Calculated properties

When CuO (C2/c) is measured, the shear modulus is 47 GPa (polycrystal, measured elastic data extrapolated to full density) and the Young's modulus is 125 GPa (polycrystal, measured elastic data extrapolated to full density). r2SCAN+U+rVV10 predicts that monoclinic cupric oxide (space group C2/c) has a shear modulus G of 36 GPa and an E-modulus of 98 GPa.
DFT (r2SCAN) gives orthorhombic Ge3 Si1 Y4 (space group Pmm2) a shear modulus G of 63 GPa and an E-modulus of 152 GPa.
r2SCAN+rVV10 gives orthorhombic Cs1 Hf4 N10 Rb1 Zr4 (space group Pmma) a shear modulus G of 100 GPa and an E-modulus of 251 GPa.
DFT (r2SCAN) gives tetragonal Co1 Cu1 S2 (space group I-42d) a shear modulus G of 23 GPa and an E-modulus of 63 GPa.
DFT (r2SCAN) predicts that MgZn3Te4 (space group I-42m) has a shear modulus G of 21 GPa and an E-modulus of 55 GPa.
DFT (r2SCAN) gives tetragonal Al1 Mn4 Sb4 (space group I4/m) a shear modulus G of 18 GPa and an E-modulus of 47 GPa.
DFT (r2SCAN) predicts that tetragonal Cd2 Se8 Si3 (space group P-4) has a shear modulus G of 16 GPa and an E-modulus of 40 GPa.
DFT (r2SCAN) predicts that rhombohedral Ca3 F2 O12 Ta4 (space group R-3m) has a shear modulus G of 97 GPa and an E-modulus of 239 GPa.